HfSnS4 (C2/m) / TM (remark: doubtful: it includes the strain energy of another functional's geometry) / formation energy per atom -1.06 eV atom⁻¹
CoPt intermetallic (#129) / DFT-LDA / formation energy per atom -0.02 eV atom⁻¹; vs observed: CoPt (P4/mmm): formation enthalpy -25 kJ/mol (thermochemical compilation)
PtZn₂Ag₂ intermetallic (#8) / hybrid DFT (HSE06) / formation energy per atom -0.25 eV atom⁻¹
Nb₄CrMoB₄ (niobium chromium molybdenum boride) (#83) / hybrid DFT (HSE06) / formation energy per atom -0.69 eV atom⁻¹
Mo₂RuCo intermetallic (#123) / DFT (PBEsol) / formation energy per atom 0.02 eV atom⁻¹
BaPdP₂ (barium palladium phosphide) (#63) / vdW-DF-cx (remark: doubtful: it includes the strain energy of another functional's geometry) / formation energy per atom -0.86 eV atom⁻¹
Cr₄Al intermetallic (#87) / LAK (remark: doubtful: it includes the strain energy of another functional's geometry) / formation energy per atom 0.37 eV atom⁻¹
Cd3Hg3SSe5 (P3m1) / PET-OMat-S+D3(BJ) (machine-learned potential) / formation energy per atom -0.36 eV atom⁻¹
TiNb₂Ru₄Al intermetallic (#160), ordering with R3m symmetry, 25% of pairs unlike / DFT (PBEsol) / formation energy per atom -0.55 eV atom⁻¹
As2 Cd2 Ge1 Sb2 Sn1 (#1) / DFT (PBEsol) / formation energy per atom -0.01 eV atom⁻¹
Ti3Ni (Pm-3n) / hybrid DFT (HSE06) (remark: doubtful: it includes the strain energy of another functional's geometry) / formation energy per atom -0.12 eV atom⁻¹
Ga1 In1 P1 Sb1 (#156) / DFT-LDA / formation energy per atom -0.17 eV atom⁻¹
KAlTe₂ (potassium aluminum telluride) (#71) / hybrid DFT (HSE06) / formation energy per atom -0.88 eV atom⁻¹
Pb2 S1 Se3 Sn2 (#99) / optB88-vdW / formation energy per atom -0.63 eV atom⁻¹
NbCoNi₂Si₅ (niobium cobalt nickel silicide) (#44) / DFT (r2SCAN) / formation energy per atom -0.39 eV atom⁻¹
CdHgZn2Te4 (Aem2), Cm order with 62% unlike pairs / DFT (r2SCAN) / formation energy per atom -0.46 eV atom⁻¹